DFT results

DFT (PBEsol) gives TiBa3O5 (#215) a formation energy from the elements of -2.96 eV/atom.

HSE12s predicts that FeRh2Al3 (P4/mmm) has a density of states within about 0.2 eV of the Fermi energy of 0.145 states/eV per atom.

DFT (LDA) gives BiSnAu (#216) (remark: doubtful: it includes the strain energy of another functional's geometry) an energy relative to the I4mm phase of -62.69 meV atom⁻¹.

PET-OMat-S (machine-learned potential) gives Na3Ba3Sb2Bi (P-62m) a min. optical phonon freq. at Γ (imag. as negative) of 56.48 1/cm.

DFT (r2SCAN) predicts that BiYLa2Te2 (#44) (-2.4% uniaxial strain parallel to [001]) has a theoretical band gap of 0.00 eV.

CHGNet 0.3.0 (machine-learned potential) gives TiB (Pnma) (-1.2% biaxial strain in the (010) plane) a V/N of 10.6 Å³ per atom. Measurements on unstrained TiB (Pnma) find a volume of 10.67 Å³/atom (diffraction).

DFT (r2SCAN) gives CsNa4LiBi2 (P3m1) a formation energy from the elements of -0.48 eV/atom.

PBEsol+DMFT gives CuZnS2O8 (C2/m) (+2.25% biaxial strain in the (001) plane, other dimensions held) a highest long-lived on-site d-electron moment in the paramagnetic (PM) phase of 0.968 Bohr magnetons and a maximum equal-time d-shell moment of 0.989 Bohr magnetons.